| Formula | Symmetry | System | Theory | Result | experimental value |
|---|---|---|---|---|---|
| VWSi2C4 | P3m1 | 1/1 SL | SCAN | density of electronic states g(E) within roughly 0.4 eV on either side of the Fermi level 0.419 states/eV per atom | - |
| In | I4/mmm | - | LDA | density of electronic states g(E) within roughly 0.4 eV on either side of the Fermi level 0.478 states/eV per atom; direction-averaged Drude plasma frequency 9.894 eV; basal-plane Drude plasma energy ħω_p 9.951 eV; unscreened plasma frequency along c 9.778 eV; orientation-averaged ρλ product 7.580 10⁻¹⁶ Ω m²; basal-plane resistivity scaling figure of merit (ρ0λ) 7.449 10⁻¹⁶ Ω m² | plasma energy 10.9 eV (unrestricted Drude plus two-Lorentz fit) |
| CaBi2 | Cmcm | - | PBE | density of electronic states g(E) within roughly 0.4 eV on either side of the Fermi level 0.383 states/eV per atom | - |
| bcc V | - | - | PBE | density of electronic states g(E) within roughly 0.4 eV on either side of the Fermi level 1.641 states/eV per atom; direction-averaged Drude plasma frequency 8.068 eV; orientation-averaged ρλ product 3.498 10⁻¹⁶ Ω m² | plasma energy 5.29 eV (from infrared Drude fit, optical) |